DFT results

With HSE, we obtain for Pt4NbW3 (I4/mmm) a volume of 15.3 Å³ per atom.
Calculations on RuAl5 (P-3m1) with r²SCAN yield a volume of 15.4 Å³ per atom.
With optB88-vdW, we obtain for CsSrInI6 (P312) (remark: doubtful: it relaxed to a cell whose proportions differ from the given one's by over 8%) a volume of 50.7 Å³ per atom.
With vdW-DF2, we obtain for Li2LuO6Br (R-3) (at 8 GPa) a volume of 11.0 Å³ per atom.
Calculations on CrCu2ScN (P4/mmm) with r²SCAN (remark: doubtful) yield a volume of 13.1 Å³ per atom.
Calculations on Cs2Al2As2S (C2/m) with r²SCAN yield a volume of 29.6 Å³ per atom.
With r²SCAN, we obtain for NaLi2Sb (Amm2) a volume of 30.3 Å³ per atom.
With PET-OMAD-S (machine-learned potential), we obtain for NaGeN (P63mc) a volume of 14.2 Å³ per atom.
With PBEsol+D3, we obtain for pyrite-type SnO2 (Pa-3) (+1% uniaxial strain along [111]) a volume of 11.4 Å³ per atom. Experiment gives unstrained SnO2 (P42/mnm) a volume of 11.91 Å³/atom (diffraction).
Calculations on La6InSn3 (Pmm2) with PET-MAD-S 1.6 (machine-learned potential) yield a volume of 32.3 Å³ per atom.
With revTPSS, we obtain for L12 Ti3Al (Pm-3m) a volume of 16.1 Å³ per atom. Experimentally, Ti3Al (P63/mmc) has a volume of 16.72 Å³/atom (300 K, diffraction).
Calculations on Si2GeSn (P3m1) (at 1.5 GPa) with GFN1-xTB (tight binding) yield a volume of 24.1 Å³ per atom.
With r²SCAN+D3(BJ), we obtain for CrSiTe3 (R-3) (+1.6% uniaxial strain along [1-100]) a volume of 27.9 Å³ per atom.
Calculations on Sc3AlSi2 (Immm) with LDA yield a volume of 17.8 Å³ per atom.
With HSE, we obtain for RbAcSe2 (P6_3/mmc) a volume of 36.7 Å³ per atom.
Calculations on Ca3SSe2 (P-3m1) (at 1 GPa) with PET-OMat-S+D3(BJ) (machine-learned potential) yield a volume of 23.9 Å³ per atom.
Calculations on MgSrNF (R3m) with GGA-PBEsol yield a volume of 17.6 Å³ per atom.
Calculations on PbSiO4 (P222_1) with MS1 yield a volume of 18.3 Å³ per atom.
Calculations on YAgSeS (P3m1) (1 + 1 superlattice) with GGA-PBEsol yield a volume of 23.5 Å³ per atom.
Calculations on PbBrI (R-3m) with rVV10 yield a volume of 38.9 Å³ per atom.
Calculations on CaTiZnGa (F-43m) with GGA-PBEsol yield a volume of 18.7 Å³ per atom.
With GGA-PBEsol, we obtain for Au3Ag4 (Immm) (+2.4% uniaxial strain along [010]) a volume of 16.8 Å³ per atom.
With r²SCAN, we obtain for RbBaHgAs (F-43m) a volume of 33.8 Å³ per atom.
Calculations on MgHgZnCdTe4 (Cm) with PET-OMat-S (machine-learned potential) yield a volume of 34.3 Å³ per atom.